{"formula": "calcium zinc oxysulfide (CaZnOS)", "sg": "P63mc", "xc": "hybrid DFT (HSE06)", "volume [Å^3/atom]": 17.5}
{"formula": "LaAg4Si2", "sg": "Cmmm", "xc": "DFT (r2SCAN)", "ΔHf [eV/atom]": -0.31}
{"formula": "(C5H6N5)2Cl2·H2O", "sg": "P2/c", "xc": "HSE06+D3", "volume [Å^3/atom]": 10.1, "experiment": "volume 10.00 Å³/atom (90 K, diffraction)"}
{"formula": "LiMn3Br8", "sg": "R-3m", "xc": "r2SCAN+rVV10", "calculated density [g/cm3]": 4.38, "energy above the convex hull of competing phases [meV atom⁻¹]": 5, "cohesive energy per atom [eV/atom]": 3.19, "D(EF) [per eV per atom]": 0.74}